Q: What does DFT-r2SCAN give for Hf3ZrP4O2 (Amm2)?
A: The calculated energy band gap is 0.00 eV.

Task: estimate the DFT-PBEsol result for In5N2As3 (R3m).
Answer: enthalpy of formation 0.08 eV atom⁻¹

Q: What does PET-MAD-S 1.6 (machine-learned potential) give for KScS2 (C2)?
A: The incompressibility is 11 GPa.

Q: What does DFT (LDA) give for GaS (R-3m) (+2% biaxial strain in the (10-10) plane)?
A: The calculated energy band gap is 1.42 eV.
As measured, GaS (3-layer polytype, R-3m) has a band gap of 2.55 eV (film, room-temperature photoluminescence).